Simulation summary

Crystal, Symmetry, Case, Theory, Remark, Volume per atom [A^3/atom], experiment
SrAu2AgZn2, P-3m1, -, PBEsol+D3, -, 19.4, -
Hf2InN, R-3m, -, DFT (r2SCAN), -, 16.8, -
Zr2MoAu, P4/mmm, -, PET-MAD-S 1.6 (machine-learned potential), -, 19.3, -
MgCo3Mn6O16, P3m1, -, BEEF-vdW, not the ground state, 10.3, -
BaPbBr4, P-1, -, r2SCAN+rVV10+SOC, -, 38.0, -
Ba4SeS2Te, Pmmm, +0.5% uniaxial strain along [001], DFT (PBEsol), -, 35.3, -
ideal beta-cristobalite GaPO4, -, -, WC, -, 19.2, "GaPO4 (P3121): volume = 12.60 Å³/atom (173 K, diffraction)"
RaBaSe2, R-3m, -, hybrid DFT (HSE06), -, 38.1, -
AgCuCdSnSe3S, P1, -, DFT (r2SCAN), -, 25.3, -
NiAuCu2Sn8, I4/mmm, -, r2SCAN+rVV10, -, 22.1, -
CoSe, P63/mmc, -, DFT-LDA, -, 13.6, volume = 15.12 Å³/atom (diffraction)
gamma-TiCu, P4/nmm, +1.2% biaxial strain in the (100) plane, DFT (PBEsol), -, 14.0, unstrained TiCu (P4/nmm): volume = 14.22 Å³/atom (diffraction)
V6PtZn, Pm-3, -, DFT (PBEsol), -, 13.2, -
Cs2SeI4, I4/mmm, -3% biaxial strain in the (001) plane, PET-OMAD-S+D3(BJ) (machine-learned potential), -, 42.7, -
ZnAlBO4, I-4, at 12 GPa, PET-MAD-S 1.6 (machine-learned potential), -, 9.4, -
TiAgIn, P63/mmc, -, DFT-LDA, -, 17.5, -
Sb4S2TeSe3, Pm, -, rVV10, -, 28.2, -
In4GaAs2Bi3, R3m, -, DFT (r2SCAN), -, 33.1, -
cubic perovskite MgTlF3, -, -, DFT-LDA, -, 12.8, -
TiTa3Nb2N6, R32, -, hybrid DFT (HSE06), -, 10.3, -
LuBi2O4Cl, P4/mmm, -, MACE-MPA-0 (machine-learned potential), -, 16.9, volume = 16.18 Å³/atom (diffraction)
ordered In0.5Al0.5N, R-3m, -, PET-OMAD-S+D3(BJ) (machine-learned potential), -, 10.1, -
LaAg5, P6/mmm, -, hybrid DFT (HSE06), -, 21.7, -
NbMoCN, P-6m2, -, LAK, -, 11.1, -